Simulation summary

Within WC, Ca₄Ni₄Pb (C2/m, no. 12) is found to have a N(E) within ~0.2 eV of E_F of 0.651 states/eV per atom. Within DFT-PBEsol, Ba2LaIrO6 (C2/m) (+0.5% biaxial strain in the (001) plane) is found to have a N(E) within ~0.2 eV of E_F of 0.352 states/eV per atom, a spin polarisation near the Fermi level of -90.76 %, a largest atomic spin magnetic moment of 0.840 μB, a strain energy E_s of 0.286 meV/atom and a mean in-plane stress σ_∥ (positive = tensile) of 0.681 GPa. Within DFT-r2SCAN, MnGe (P6/mmm, no. 191) is found to have a N(E) within ~0.2 eV of E_F of 0.312 states/eV per atom, a spin polarisation near the Fermi level of -28.06 %, a VRH shear modulus G of 85.43 GPa, a VRH Young's modulus of 209.3 GPa, a C11 of 275.5 GPa and a C12 of 85.50 GPa. Within DFT-PBEsol, Nb₃SnGe₅ (C2, no. 5) is found to have a N(E) within ~0.2 eV of E_F of 0.432 states/eV per atom. Within DFT-r2SCAN, MgCuZn₂Se₄ (I4̄2m, no. 121) (under uniaxial strain of +2% in the [100] direction, other dimensions fixed) is found to have a N(E) within ~0.2 eV of E_F of 0.674 states/eV per atom, a strain energy E_s of 2.100 meV/atom and a σ (uniaxial, tension positive) of 1.354 GPa. Within DFT-r2SCAN, Ni3Sn (Pmmn) is found to have a N(E) within ~0.2 eV of E_F of 0.615 states/eV per atom. Within DFT (LDA), In3PBi2 (P4/mmm) is found to have a N(E) within ~0.2 eV of E_F of 0.535 states/eV per atom. Within DFT-r2SCAN, Cu₅Zn₄Sn (P4/mmm, no. 123) is found to have a N(E) within ~0.2 eV of E_F of 0.262 states/eV per atom. Within DFT (LDA), PtCoCu6 (P4/mmm) (+1.6% biaxial strain in the (001) plane) is found to have a N(E) within ~0.2 eV of E_F of 0.773 states/eV per atom, a spin polarisation near the Fermi level of -58.31 % and a largest atomic spin magnetic moment of 1.351 μB. Within DFT-r2SCAN, MnAl (Pm3̄m, no. 221) (+2.4% biaxial strain parallel to (001)) is found to have a N(E) within ~0.2 eV of E_F of 0.527 states/eV per atom, a ⟨v_F⟩ of 5.433 10⁵ m/s, a spin polarisation near the Fermi level of -42.39 % and a largest atomic spin magnetic moment of 3.390 μB. In experiments on unstrained MnAl (τ, P4/mmm), the ordered moment is 1.94 μB (for Mn). V₂MoAl (P4₂/mmc, no. 131) was studied in DFT-r2SCAN, where its N(E) within ~0.2 eV of E_F equals 1.371 states/eV per atom. Within DFT-PBEsol, SmZn₂Ge₂ (I4/mmm, no. 139) (lattice fixed to that of SmAg₂Ge₂) is found to have a N(E) within ~0.2 eV of E_F of 2.260 states/eV per atom, a spin polarisation near the Fermi level of 85.19 % and a largest atomic spin magnetic moment of 5.520 μB. Within r2SCAN+rVV10, BaAu₅ (P6/mmm, no. 191) (remark: doubtful) is found to have a N(E) within ~0.2 eV of E_F of 0.399 states/eV per atom. Within DFT-r2SCAN, Ta2Pt (I4/mcm) is found to have a N(E) within ~0.2 eV of E_F of 0.628 states/eV per atom. Within DFT (LDA), TaAg₈ (I4/mmm, no. 139) is found to have a N(E) within ~0.2 eV of E_F of 0.603 states/eV per atom. CuSnBiSb (Pm) was studied in DFT-PBEsol, where its N(E) within ~0.2 eV of E_F equals 0.349 states/eV per atom. Within rMS-RPBEl, MoPdNi₂Ge₂ (P4mm, no. 99) (+5.4% shear, axes [110] and [001]) is found to have a N(E) within ~0.2 eV of E_F of 0.822 states/eV per atom. V₂CS (P6₃/mmc, no. 194) was studied in r2SCAN+SOC, where its N(E) within ~0.2 eV of E_F equals 0.647 states/eV per atom. EuCuAs (P6̄2m, no. 189) was studied in DFT-PBEsol, where its N(E) within ~0.2 eV of E_F equals 1.470 states/eV per atom, its spin polarisation near the Fermi level equals 94.78 %, its largest atomic spin magnetic moment equals 6.534 μB and its total energy with respect to the I41md structure equals 92.36 meV/atom. Experiment gives EuCuAs (hexagonal BeZrSi-type, P63/mmc) an ordered moment of 6.95 μB (for Eu, 1.5 K, powder neutron diffraction). Within DFT-HSE06, NbW₇ (P4/mmm, no. 123) ([110] axis strained uniaxially by +1.2%) is found to have a N(E) within ~0.2 eV of E_F of 0.294 states/eV per atom, a strain energy E_s of 3.221 meV/atom and a σ (uniaxial, tension positive) of 5.372 GPa. Within DFT-r2SCAN, MnIrCoSn (F4̄3m, no. 216) ([110] axis strained uniaxially by +1%) is found to have a N(E) within ~0.2 eV of E_F of 0.275 states/eV per atom, a ⟨v_F⟩ of 6.466 10⁵ m/s, a spin polarisation near the Fermi level of 58.12 % and a largest atomic spin magnetic moment of 3.655 μB. TiNb₅NiPt (Pmm2, no. 25) (-1.5% biaxial strain parallel to (100)) was studied in HISS+SOC, where its N(E) within ~0.2 eV of E_F equals 0.508 states/eV per atom. Within DFT-r2SCAN, Mg₃Y₄Sn (R3̄m, no. 166) is found to have a N(E) within ~0.2 eV of E_F of 0.679 states/eV per atom. Within DFT (LDA), Cr2Rh3Cu (P4/mmm) is found to have a N(E) within ~0.2 eV of E_F of 0.987 states/eV per atom.